DFT results

Within r²SCAN, tetragonal Cr$_{2}$TiO$_{6}$ in P4$_{2}$/mnm is found to have a magnetic moment per atom of 0.4 μB/atom.
Within PBE+U, orthorhombic FeCdPb$_{2}$O$_{4}$ in Pmmm is found to have a magnetic moment per atom of 0.5 μB/atom.
rock-salt CoO in Fm-3m was studied in MS2 (remark: not the ground state), where its magnetic moment per atom equals 1.3 μB/atom.
orthorhombic manganese telluride in Cmc2$_{1}$ (+1.5% strain applied along the [010] axis) was studied in PBEsol, where its magnetic moment per atom equals 0.0 μB/atom.
Within PBEsol, Ti3Nb2Cr3N8 in Pm (+2.4% biaxial strain in the (010) plane) is found to have a magnetic moment per atom of 0.4 μB/atom.
orthorhombic Pt$_{3}$Pd$_{3}$CoMn in Pmm2 was studied in RPBE, where its magnetic moment per atom equals 1.0 μB/atom.
hexagonal SnZnCr$_{4}$C$_{2}$ in P$\bar{6}$m2 (in the unit cell of Cr$_{4}$ZnGeC$_{2}$) was studied in LDA, where its magnetic moment per atom equals 0.0 μB/atom.
Within revPBE, Fe2NiSi in F-43m is found to have a magnetic moment per atom of 1.2 μB/atom. Measurements on it find a saturation moment per atom of 1.025 μB (inverse Heusler, Hg2CuTi type, SQUID magnetometry).
orthorhombic PdCo$_{3}$ in Imm2 (ferromagnetically ordered) was studied in TPSS, where its magnetic moment per atom equals 1.4 μB/atom.
Mn3Fe2TiO8 in C2/m was studied in PBE+U, where its magnetic moment per atom equals 0.2 μB/atom. Experimentally, Mn1.5FeTi0.5O4 (alloy, Fd-3m) has a saturation moment per atom of 0.243 μB.
Within r²SCAN, BaCrSb2 in I4/mmm (at 6 GPa) is found to have a magnetic moment per atom of 0.0 μB/atom.
cubic PrBa$_{2}$SbO$_{6}$ in Fm$\bar{3}$m was studied in r²SCAN, where its magnetic moment per atom equals 0.2 μB/atom.